Calculations on the (001) surface of Ir (9.7 Å slab) with AM05 yield a vacuum work function of 5.56 eV. When it is measured, the work function is 5.67 eV (fcc, single crystal, (001) face).

With DFT-PBE, we obtain for the (100) surface of Mg₅CdO₆ (space group C2/m) (4.6 Å slab) a vacuum work function of 3.84 eV.

Calculations on a (112̄0) slab of ZrB₂ (~8 Å thick, outermost Zr replaced by Ti) with WC yield a vacuum work function of 4.45 eV.

Calculations on the (101̄0) surface of AuZn (space group P6₃/mmc) (13.6 Å slab) with rev-vdW-DF2 yield a vacuum work function of 4.30 eV.

With DFT-PBE, we obtain for the (001) surface of Zr2Ag (space group I4/mmm) (6.1 Å film) a vacuum work function of 3.72 eV.

With RPBE+D3, we obtain for the (110) surface of AlCu (space group P4/mmm) (4.0 Å slab) a vacuum work function of 4.37 eV.

Calculations on the (001) surface of Pd₂Ni₃ (space group C2/m) (10.9 Å slab) with DFT-PBEsol yield a vacuum work function of 4.65 eV.

With DFT-PBEsol, we obtain for the (111) surface of Al2Ti (space group Fm-3m) (10.7 Å film) (remark: doubtful: the cells may differ in a second way, such as a distortion that only some of them made, so their differences needn't come from the stated change) a vacuum work function of 3.40 eV.

With DFT-PBE, we obtain for the (10-10) surface of PtTe2 (space group P-3m1) (7.0 Å film) a vacuum work function of 4.37 eV. In the lab, PtTe2 (1T, P-3m1) shows a work function of 4.65 eV (single crystal, (001) face, ultraviolet photoelectron spectroscopy).

With DFT (LDA), we obtain for the (010) surface of TiCoSi₄ (space group Amm2) (3.5 Å slab) a vacuum work function of 4.78 eV.

With DFT-PBE, we obtain for the (001) surface of S (space group Cmmm) (7.7 Å slab) a vacuum work function of 4.73 eV. When S (Fddd) is measured, the work function is 5.4 eV.

Calculations on the (001) surface of SrSi₂ (space group P4₃32) (6.6 Å slab) with DFT-PBE yield a vacuum work function of 3.40 eV.